compound; space group; case; method; remark; result; observed
CoSnAs; Pmn21; -; r2SCAN+rVV10; -; ΔH_f -0.1 eV atom⁻¹; -
Ti15MnSi16; Cm, #8; -; LDA; -; bulk modulus B_0 161 GPa; -
Sc5Te4(110) surface; I4/m, #87; -; RPBE; on (110), with the saddle 0.54 eV below the gas; RPBE energy barrier for dissociative chemisorption of CO2(g) 0.00 eV; -
BaSrHfSnO6(211) surface; F-43m, #216; -; r²SCAN; -; surface formation energy 1.6 J m-2; -
Ag16TiSi7S24; P1, #1; -; r2SCANh; -; calculated bandgap energy 2.2 eV; -
Mo2Cr3C2; C2/m, #12; -; r²SCAN; -; cell volume per atom 10 Å3/atom; -
PbIn2O5; Cmcm; (110) surface; r²SCAN; -; surface formation energy 0.7 J m-2; -
LuMgGaS4; Imma, #74; -; r²SCAN; -; "mass per unit volume 4.36 g/cm³; energy relative to competing phases 119 meV/atom; cohesive energy (E_coh) 4.46 eV atom⁻¹"; -
Hf36AlSn18P17; P-3m1, #164; -; r²SCAN; -; ΔH_f -0.8 eV atom⁻¹; -
NaBiTe2; R-3m, #166; -; evGW0 from r2SCAN; -; evGW0 direct band gap 2.05 eV; -
Sc3As2; Pnma, #62; -; r²SCAN; -; cell volume per atom 21 Å3/atom; volume 20.49 Å³/atom (diffraction)
YMnB; P4/nmm, #129; -; r2SCAN+rVV10; -; "largest atom-resolved magnetic moment 2.09 μB; J_s 0.48 T; modulus of the electron spin polarization P(E_F) 10 %; energy of the lowest non-ferromagnetic order relative to the ferromagnetic state 4 meV per magnetic atom"; -
BiIn4Te3; I4/mmm; (101) surface; r2SCAN+rVV10; -; vacuum work function 4.4 eV; -
AlTi7F24; P-1, #2; -; r2SCAN+U; -; ΔH_f -3.7 eV atom⁻¹; -
MgTe(110) surface; F-43m, #216; -; HSE06, as a correction to r2SCAN+rVV10; -; "ionization energy (HSE06) 6.34 eV; depth of the HSE06 conduction band minimum below the vacuum level 2.85 eV"; -
Sc2PdIn; Fm-3m; (331) surface; r²SCAN; -; surface formation energy 1.1 J m-2; -
BiScO4; P2/c, #13; -; HSE06; -; "calculated minimum direct band gap 2.82 eV; calculated fundamental gap including spin–orbit effects 2.83 eV; mass per unit volume 7.04 g/cm³; energy relative to competing phases 54 meV/atom"; -
ZnIn2SnSb4; I-42m, #121; K interstitial (K_i); a hydrogen-like model (on r2SCAN's band mass); a hydrogen-like estimate; "donor transition level below the conduction band minimum 0.00 eV; deepest defect level measured from the nearest band edge 0.00 eV"; -
DyMn2Ge2; I4/mmm; -; r²SCAN; -; cell volume per atom 18 Å3/atom; -
Nd4MgIr; F-43m, #216; -; PBEsol; -; "mass per unit volume 7.73 g/cm³; energy relative to competing phases -12 meV/atom; D(E_F) 0.75 per eV per atom"; -
LaMgNi2Ge2(01-12) surface; P-3m1, #164; -; r²SCAN; on (01−12), with the saddle 0.32 eV below the gas; DFT-r2SCAN reaction barrier for NH3 dissociation starting from the free molecule and clean surface 0.00 eV; -
PbB2Se4; I422, #97; -; r²SCAN; -; "splitting between the lowest and next conduction bands at the conduction band minimum 0.57 eV; closest approach in energy of the top valence band to the next lower band around the VBM 0.29 eV; hole effective mass in the lightest direction 0.47 m₀; highest hole effective mass in any crystal direction 0.77 m₀; magnitude of the exchange splitting of the valence band edge 0.00 eV; energy separation between the highest and second-highest valence bands at the VBM k-point 0.52 eV"; -
double perovskite La2MgPtO6; -; neutral vacancy on the O sublattice (VO); r²SCAN; -; change in total cell magnetization due to one vacancy 0.00 μB; -
SrRh4Ge6; I-42m, #121; -; r²SCAN; -; bulk modulus B_0 133 GPa; -
ZrBeSi(10-11) surface; P63/mmc, #194; -; PBEsol; -; vacuum work function 3.8 eV; -
Sc7W12MoO48; P1; -; r²SCAN; -; "G 25 GPa; tensile modulus 62 GPa"; -
Mn2RuSi; I-4m2, #119; -; r²SCAN; -; cell volume per atom 13 Å3/atom; -
Al2GeS; I-42d, #122; -; rev-vdW-DF2; -; cell volume per atom 22 Å3/atom; -
YNi3Ge2; C2/m, #12; -; r²SCAN; -; ΔH_f -0.6 eV atom⁻¹; -
Ba16YZr7O32; P4/mmm, #123; -; r²SCAN; -; ΔH_f -3.3 eV atom⁻¹; -
Li3Ni2Al4(0001) surface; P-3m1, #164; ISPIN = 1; r²SCAN; -; surface formation energy 0.8 J m-2; -
Rb16Fe15PdF48; Fmmm, #69; -; r2SCAN+U; -; cell volume per atom 15 Å3/atom; -